## Cs2TlNiF6 (Fm-3m), at 15 GPa
GGA-PBEsol results
calculated bandgap: 0.00 eV

## As1 Ga3 Sb2 (Imm2), +1.6% biaxial strain in the (001) plane
GGA-PBEsol results
maximum first-shell bond length around arsenic: 2.531 Å
ε_⊥ (normal to the (001) plane): -1.573 %

## Ba2 O6 Ru1 Zr1 (Fm3̄m)
GGA-PBEsol results
atomic volume: 13.5 Å3/atom

## rutile-type calcium bromide
PBE+D3(BJ) results
atomic volume: 33.1 Å3/atom
observed: CaBr2 (Pnnm): volume 32.74 Å³/atom (diffraction)